First-principles data

Cu₂GeSSe₂ (Cmc2₁) (+2.4% biaxial strain parallel to (010)) was studied in r2SCAN meta-GGA (remark: doubtful: the gap is so narrow that the bands may be crossed or inverted), where its computed smallest direct gap equals 0.135 eV.
Al3B2P3As2 (R3m) was studied in rMS-RPBEl, where its computed smallest direct gap equals 0.931 eV.
ordered In₀.₂₅Ga₀.₇₅P (R3m) was studied in HISS, where its computed smallest direct gap equals 2.288 eV.
Within GW (G₀W₀@r2SCAN), Cd₃Mg₃Se₂Te₄ (P3m1) (-1% biaxial strain parallel to (0001)) is found to have a computed smallest direct gap of 2.002 eV.
AlSSi (R3̄m) (+1.5% biaxial strain parallel to (0001)) was studied in r2SCAN+D3(BJ), where its computed smallest direct gap equals 1.915 eV.
Within AM05, ordered Sc₀.₅Al₀.₅N (P4̄m2) (+1% biaxial strain parallel to (110)) is found to have a computed smallest direct gap of 2.896 eV.
In experiments on BiSeBr (Pnma), the smallest direct gap is 1.54 eV (film, room-temperature photoluminescence peak). bismuth selenobromide (P2₁/m) was studied in HSE06+D3, where its computed smallest direct gap equals 2.337 eV.
ordered ZnS₀.₂₅Se₀.₇₅ (Cm) was studied in evGW0@r2SCAN, where its computed smallest direct gap equals 2.968 eV.
Within HSE06+D3(BJ), Al₂InTe₃ (C2/m) is found to have a computed smallest direct gap of 2.026 eV.
Within GW (G₀W₀@PBEsol), F₆GeLiRb (P312) is found to have a computed smallest direct gap of 10.95 eV.
Within GW (G₀W₀@r2SCAN), tellurium disulfide (C2) (+2.4% biaxial strain parallel to (100)) is found to have a computed smallest direct gap of 1.943 eV.
Within M11, GaAl3As3Bi (Pmm2) is found to have a computed smallest direct gap of 5.309 eV.
Within HSE06 hybrid DFT, CdPb₅S₅Se (P3m1) is found to have a computed smallest direct gap of 0.975 eV.
Within HSE06 hybrid DFT, CdF₆Pb (R3̄) (+3% biaxial strain parallel to (0001)) (remark: doubtful: it relaxed to a cell whose proportions differ from the given one's by over 8%) is found to have a computed smallest direct gap of 4.146 eV, an E(ε) − E(0) of 1.106 meV atom⁻¹ and an average of the two in-plane principal stresses (tension taken as positive) of 0.349 GPa.
Within HSE06 hybrid DFT, Cd5ZnSeS3Te2 (Cm) (-3% biaxial strain in the (010) plane, other dimensions held) is found to have a computed smallest direct gap of 1.617 eV, an E(ε) − E(0) of 19.38 meV atom⁻¹ and an average of the two in-plane principal stresses (tension taken as positive) of -3.893 GPa.
Ca2AsPS6 (R3) (+1% biaxial strain in the (0001) plane, other dimensions held) was studied in rVV10, where its computed smallest direct gap equals 2.173 eV.